First-principles data

VOF2 (Pnn2), substitutional manganese impurity at the vanadium site, 1 in 8
functional: hybrid DFT (HSE06)
remark: doubtful
computed widest gap near the Fermi level: 0.778 eV

Ga2Se2Te (I41md), substitutional germanium impurity at the selenium site, 1 in 16
functional: PBEsol0
computed widest gap near the Fermi level: 3.070 eV
computed gap between filled and empty levels: 3.070 eV

La4N2Se3 (C2/c), substitutional chlorine impurity at the selenium site (14-fold site), 1 in 12
functional: r2SCAN+D4
computed widest gap near the Fermi level: 1.969 eV
computed gap between filled and empty levels: 0.000 eV

Sr2GeO4 (I4/mmm), neutral oxygen vacancy (next to 2 Ge), 35-atom cell
functional: PBE0
computed widest gap near the Fermi level: 3.662 eV
computed gap between filled and empty levels: 3.662 eV

delafossite CuGaO2 (R-3m), Rh substituting for Cu, 7.69% Rh
functional: hybrid DFT (HSE06)
remark: doubtful
computed widest gap near the Fermi level: 1.365 eV
experimental value: undoped CuGaO2 (R-3m): band gap 2.55 eV (powder, optical absorption)

MgAg2InF7 (Imma), Al substituting for In, 1 in 4
functional: DD-r2SCANH
computed widest gap near the Fermi level: 6.035 eV
computed gap between filled and empty levels: 6.035 eV

Cu2BaO2 (I41/amd)
functional: r2SCAN+rVV10
computed widest gap near the Fermi level: 1.557 eV
computed gap between filled and empty levels: 1.557 eV

minium (Pb3O4), substitutional germanium impurity at the lead site (3-fold site), 1 in 12
functional: hybrid DFT (HSE06)
computed widest gap near the Fermi level: 1.550 eV
computed gap between filled and empty levels: 1.550 eV
experimental value: undoped Pb3O4 (red lead, P42/mbc): band gap 2.25 eV